| Crystal | Symmetry | Case | observed | Method | Remark | Result |
|---|---|---|---|---|---|---|
| Ti2HfN3 | P-3m1, No. 164 | (10-10) face, 7.9 Å thick film | - | vdW-DF | - | work function 3.81 eV |
| zinc-blende GaBi | F-43m | In substituting for Ga, 1 in 16 | - | PBEsol | - | unit-cell edge length a 6.358 Å; ⟨d⟩ from the doped site to its 4 NNs 2.880 Å; ΔV_atom/V_atom 1.194 % |
| Sn4SrBa3O12 | P-42m, No. 111 | - | - | PW91 | - | calculated bandgap 0.80 eV |
| SnGeSi4 | Imm2, No. 44 | (010) face, d_slab = 4.0 Å, hydrogen termination | - | HSE06 | - | VBM depth below vacuum 5.24 eV |
| Bi3Te2Se | P3m1, No. 156 | neutral V(Bi) (site 4 of 6), periodic cell with 36 atoms | - | PBE+D3(BJ) | - | mean outward relaxation of the nearest neighbours around the defect -0.033 Å; maximum atomic displacement in the host lattice 0.218 Å |
| SnGe3Si2N8 | Imm2 | neutral Sn-on-Si antisite, 28-atom cell | - | HSE06@PBE | - | calculated widest band gap in the vicinity of the Fermi level 3.355 eV; calculated energy gap between occupied and unoccupied states 3.355 eV |
| D019 Cd3Mg | - | Li(Cd), substitution level 1/18 | - | PBEsol | doubtful | DOS within ~0.4 eV of E_F 0.281 states/eV per atom |
| SnGe3Te4 | Cm, No. 8 | - | - | r²SCAN | doubtful | average electron effective mass 0.21 m₀ |
| Al2In4As5Sb | Cm, No. 8 | neutral Sb(As) (site 4 of 5), periodic cell with 36 atoms | - | r²SCAN | - | mean outward relaxation of the nearest neighbours around the defect 0.133 Å; maximum atomic displacement in the host lattice 0.156 Å |
| In (indium) | Im-3m, No. 229 | (110) face, 5.4 Å thick film | In (I4/mmm): work function 4.12 eV | LDA | - | work function 4.33 eV |
| chalcostibite copper antimony disulfide | - | (100) face, 9.0 Å thick film | - | r²SCAN | - | surface formation energy 0.46 J/m2 |
| Al3Ga4InSb6As2 | Pm, No. 6 | neutral V(Sb) (site 6 of 6), 32-atom supercell, referenced to the pure elements | - | LDA | doubtful: it includes the strain energy of another functional's geometry | defect formation energy 3.01 eV |
| Cr2Rb3Cl9 | P63/mmc, No. 194 | - | - | HSEsol | - | calculated widest band gap in the vicinity of the Fermi level 3.904 eV; calculated energy gap between occupied and unoccupied states 3.904 eV; max. atomic spin moment m_s 2.678 μB |
| Si5C | P-6m2 | neutral C vacancy, 36-atom cell | - | r²SCAN | - | DOS within ~0.4 eV of E_F 0.199 states/eV per atom |
| willemite-II silicon nitride | - | - | Si3N4 (amorphous): band gap 5.0 eV (298 K) | HSE06@PBE | - | calculated widest band gap in the vicinity of the Fermi level 5.585 eV; calculated energy gap between occupied and unoccupied states 5.585 eV |
| ZrSnGe4Si2O16 | Cm | - | - | PBEsol | - | E_form -2.17 eV per atom |